Calculated properties

- Ga (R-3m): DFT-r2SCAN density 5.332 g/cm³, mean distance to the nearest neighbour 2.520 Å, lattice constant a 7.005 Å, lattice constant c 18.39 Å, mean distance from the Ga site to its first shell of neighbours 2.631 Å [expt.: Ga (orthorhombic, Cmce): density = 5.907 g/cm³ (293 K)]
- Fe4TeSO12 (Cmmm): DFT-PBEsol density 5.660 g/cm³, mean distance to the nearest neighbour 1.810 Å, lattice constant a 6.190 Å, lattice constant b 6.392 Å, lattice constant c 8.527 Å, mean distance from the S site to its 6 nearest neighbours 1.695 Å
- O3-NaTiO2: DFT-PBEsol density 4.115 g/cm³, mean distance to the nearest neighbour 2.127 Å, lattice constant a 2.955 Å, lattice constant c 16.46 Å, mean distance from the Ti site to its 6 nearest neighbours 2.058 Å [expt.: a = 3.045, c = 16.262 Å (295 K, powder diffraction)]
- vanadium nickel gallium silicide V4Ni4GaSi3 (P-43m): DFT-PBE density 5.903 g/cm³, mean distance to the nearest neighbour 2.360 Å, lattice constant a 5.503 Å, mean distance from the Ga site to its 10 nearest neighbours 2.632 Å
- tantalum vanadium sulfide TaVS5 (Pm): DFT-PBE density 3.364 g/cm³, mean distance to the nearest neighbour 2.220 Å, lattice constant a 4.789 Å, lattice constant b 4.274 Å, lattice constant c 9.466 Å, β of the conventional cell 92.01 °
- ordered Ga0.5Al0.5N (R3m): DFT-PBE density 4.622 g/cm³, mean distance to the nearest neighbour 1.918 Å, lattice constant a 3.164 Å, lattice constant c 15.50 Å, mean distance from the N site to its 4 nearest neighbours 1.938 Å
- AsTe (F-43m): DFT-r2SCAN density 4.710 g/cm³, mean distance to the nearest neighbour 2.852 Å, lattice constant a 6.586 Å, shortest distance from Te to another atom 2.852 Å
- Lu2MnS4 thiospinel, +1.5% uniaxial strain along [110]: DFT-PBEsol density 5.678 g/cm³, mean distance to the nearest neighbour 2.470 Å, shortest distance from S to its first shell of neighbours 2.396 Å, longest distance from S to its first shell of neighbours 2.656 Å, mean transverse strain -0.505 % [expt.: unstrained Lu2MnS4 (spinel, Fd-3m): density = 5.44 g/cm³]
- SnSrTi2O6 (Amm2): DFT-PBEsol density 5.445 g/cm³, mean distance to the nearest neighbour 1.979 Å, lattice constant a 7.758 Å, lattice constant b 5.540 Å, lattice constant c 5.649 Å, mean distance from the Sn site to its 12 nearest neighbours 2.812 Å
- carobbiite (KF): DFT-PBE density 2.430 g/cm³, mean distance to the nearest neighbour 2.708 Å, lattice constant a 5.415 Å, mean distance from the F site to its 6 nearest neighbours 2.708 Å [expt.: density = 2.48 g/cm³ (carobbiite), a = 5.31 Å (NaCl type, derived from density with Avogadro number 6.2e23, from measured density)]
- iron platinum boride Fe3PtB2 (Fmm2): DFT-PBEsol density 11.01 g/cm³, mean distance to the nearest neighbour 2.185 Å, lattice constant a 4.344 Å, lattice constant b 7.228 Å, lattice constant c 7.384 Å, mean distance from the Pt site to its 15 nearest neighbours 2.552 Å
- strontium hafnium lead oxide Sr3Hf2PbO9 (P-3m1): DFT-PBEsol density 7.598 g/cm³, mean distance to the nearest neighbour 2.221 Å, lattice constant a 5.847 Å, lattice constant c 7.168 Å, mean distance from the Pb site to its 6 nearest neighbours 2.119 Å
- Nb4CN3 (Pmm2): DFT-PBEsol density 8.201 g/cm³, mean distance to the nearest neighbour 2.214 Å
- RhNiCu intermetallic (Fmm2): DFT-PBE density 9.790 g/cm³, mean distance to the nearest neighbour 2.487 Å, lattice constant a 2.675 Å, lattice constant b 4.413 Å, lattice constant c 12.94 Å, mean distance from the Rh site to its 14 nearest neighbours 2.746 Å
- aluminum indium gallium oxide AlIn2GaO6 (P-6m2): DFT-PBE density 6.041 g/cm³, mean distance to the nearest neighbour 1.984 Å, lattice constant a 3.327 Å, lattice constant c 12.11 Å, mean distance from the Al site to its 5 nearest neighbours 1.908 Å
- tantalum ruthenium nitride Ta4RuN5 (P-6m2): DFT-r2SCAN density 13.76 g/cm³, mean distance to the nearest neighbour 2.182 Å, lattice constant a 2.946 Å, lattice constant c 14.37 Å, mean distance from the Ru site to its 6 nearest neighbours 2.336 Å
- Na3SbS3 (R3c): DFT-PBEsol density 3.032 g/cm³, mean distance to the nearest neighbour 2.618 Å, lattice constant a 11.55 Å, lattice constant c 8.159 Å, mean distance from the Na site to its 3 nearest neighbours 2.852 Å
- gallium germanide GaGe (I-4m2): DFT-PBEsol density 6.513 g/cm³, mean distance to the nearest neighbour 2.632 Å, lattice constant a 5.071 Å, lattice constant c 2.823 Å, mean distance from the Ga site to its 6 nearest neighbours 2.696 Å
- TiSn2SiO8 (C2/m): DFT-PBE density 5.600 g/cm³, mean distance to the nearest neighbour 1.895 Å, lattice constant a 9.205 Å, lattice constant b 6.116 Å, lattice constant c 4.649 Å, β of the conventional cell 90.41 °
- InGa3O6 (Cm): DFT-PBEsol density 5.986 g/cm³, mean distance to the nearest neighbour 1.881 Å, lattice constant a 11.46 Å, lattice constant b 3.175 Å, lattice constant c 6.749 Å, β of the conventional cell 108.5 °
- scandium silver selenide ScAgSe2 (P2_12_12_1): DFT-r2SCAN density 5.765 g/cm³, mean distance to the nearest neighbour 2.698 Å, lattice constant a 3.996 Å, lattice constant b 6.773 Å, lattice constant c 13.23 Å, mean distance from the Sc site to its 6 nearest neighbours 2.736 Å [expt.: density = 5.33 g/cm³ (orthorhombic, AgErSe2 type, X-ray density)]
- manganese sulfide MnS2 (Fd-3m), spins alternating (001) planes: DFT-PBEsol density 3.957 g/cm³, mean distance to the nearest neighbour 2.299 Å [expt.: MnS2 (Pa-3): density = 3.46 g/cm³]
- rubidium magnesium lanthanum arsenide RbMg4LaAs4 (P2/m): DFT-PBEsol density 4.095 g/cm³, mean distance to the nearest neighbour 2.749 Å, lattice constant a 7.410 Å, lattice constant b 4.412 Å, lattice constant c 7.706 Å, β of the conventional cell 90.62 °
- ordered Ta0.5Nb0.5W (C2/m), C2/m order with 44% unlike pairs: DFT-PBEsol density 16.16 g/cm³, mean distance to the nearest neighbour 2.757 Å, lattice constant a 5.582 Å, lattice constant b 9.049 Å, lattice constant c 5.532 Å, β of the conventional cell 109.4 °